At the DFT (PBEsol) level, ordered Hf0.25Zr0.75O2 [Amm2, #38] (+3% biaxial (010) strain at constant perpendicular cell length) (remark: doubtful) shows a ΔE vs. the undeformed cell of 21.65 meV per atom.
At the vdW-DF-cx level, alpha-PbO2-type tin(IV) oxide (uniaxial [100] strain of -2.25%) shows a ΔE vs. the undeformed cell of 2.483 meV per atom and a uniaxial stress (tension positive) of -2.795 GPa.
According to SevenNet-l3i5 (machine-learned potential), LiBSiSe4 [I-4, #82] has a heat of formation of -0.52 eV per atom.
According to DFT (PBEsol), MgZn3B [P6/mmm, #191] (under 6 GPa pressure) has a N(E) within ~0.2 eV of EF of 0.309 states/eV per atom.
According to r2SCAN meta-GGA, hexagonal titanium diboride (+3.38% [0001]/[1-100] shear strain) has a N(E) within ~0.2 eV of EF of 0.125 states/eV per atom, a ΔE vs. the undeformed cell of 8.006 meV per atom and a shear stress τ of 8.903 GPa.
At the DFT (PBEsol) level, ordered PdGe0.5Si0.5 [Pmc21, #26] shows a N(E) within ~0.2 eV of EF of 0.282 states/eV per atom.
According to optB88-vdW, CdFeOS [R3m, #160] (uniaxial [0001] strain of -0.5%) (remark: doubtful: the average over energy may be far from the value at the Fermi level itself, and can even change the other way) has a N(E) within ~0.2 eV of EF of 0.695 states/eV per atom.
According to DFT-LDA, Ta3TiC4 [Pmmm] (-1.5% uniaxial strain along [010]) has a ΔE vs. the undeformed cell of 6.170 meV per atom and a uniaxial stress (tension positive) of -12.37 GPa.
According to DFT (PBEsol), Ba2SnTiO6 [P4/mmm, #123] has an a of 4.061 Å, a c-axis lattice parameter of 8.081 Å, a theoretical density of 6.693 g/cm3 and an average distance from each atom to its closest neighbor of 2.161 Å.
At the GFN1-xTB (tight binding) level, ordered Ge0.75Si0.25 [P-4m2, #115] shows a G_Hill of 35.83 GPa, a Young's modulus E in the Hill approximation of 92.29 GPa, a stiffness matrix element C11 of 124.9 GPa, a stiffness matrix element C12 of 38.57 GPa, a stiffness matrix element C13 of 54.47 GPa and a stiffness matrix element C33 of 107.6 GPa.
According to PW91, NaScZn4As4 [P2/m] (remark: doubtful: it includes the strain energy of another functional's geometry) has a heat of formation of -0.47 eV per atom.
According to r2SCAN meta-GGA, CuAlCl4 [P-42c] has a mean atomic volume of 24.4 A^3/atom. In experiments on CuAlCl4 (Pna21), the volume is 25.06 Å³/atom (293 K, diffraction).
According to r2SCAN meta-GGA, hexagonal zinc monosulfide ((0001) plane strained biaxially by +1.2%) has a calculated band gap of 2.54 eV. When unstrained ZnS (2H, P63mc) is measured, the band gap is 3.91 eV (2 K, gap at Gamma).
At the DFT (PBE) level, Zn4SSeTe2 [Pm, #6] (under 0.5 GPa pressure) shows an a of 6.801 Å, a cell parameter along the b axis of 4.143 Å, a c-axis lattice parameter of 7.172 Å, a theoretical density of 5.158 g/cm3, an average distance from each atom to its closest neighbor of 2.464 Å and a mean distance d_avg of the 4 nearest atoms from the Zn site of 2.545 Å.
At the HSE06@PBE level, Ruddlesden-Popper distrontium stannate [I4/mmm, #139] ((100) plane strained biaxially by +2.4%) shows a calculated band gap of 4.19 eV. Measurements on unstrained Sr2SnO4 (Cmce) find an optical gap of 4.6 eV (roughly, at an unstated temperature, by optical absorption).
At the DFT (PBEsol) level, MnP-type FeP [Pnma] (+1.5% biaxial strain in the (001) plane) (remark: doubtful) shows a N(E) within ~0.2 eV of EF of 0.284 states/eV per atom.